Simulation summary

[WC] InGa2P3 [Imm2, #44], +2% biaxial strain parallel to (001): computed smallest direct gap = 1.004 eV
[r2SCAN] ordered Si0.5Ge0.5O2 [I41md, #109]: computed smallest direct gap = 3.929 eV
[PBE0@PBE] 6H-silicon carbide, initial space group P63mc, form 2: computed smallest direct gap = 4.827 eV; vs expt.: SiC (cubic, F-43m): smallest direct gap 6.0 eV (300 K)
[WC] zinc blende ZnS [F-43m, #216]: computed smallest direct gap = 2.272 eV; vs expt.: band gap 3.6 eV (β, 0 K)
[GW (G₀W₀@PBE)] Al2B3N5 [Cm, #8], -4.5% biaxial strain parallel to (001): computed smallest direct gap = 4.201 eV
[PBE] β-TaNO [P21/c, #14], +1% [100] uniaxial strain: computed smallest direct gap = 2.195 eV; vs expt.: unstrained TaNO (P21/c): smallest direct gap 2.67 eV (powder, optical)
[HSE06] ordered Ge0.5Sn0.5O2 [P63, #173]: computed smallest direct gap = 4.374 eV
[PBEsol] ordered Ga0.2Al0.8P0.8As0.2 [R3m, #160]: computed smallest direct gap = 1.755 eV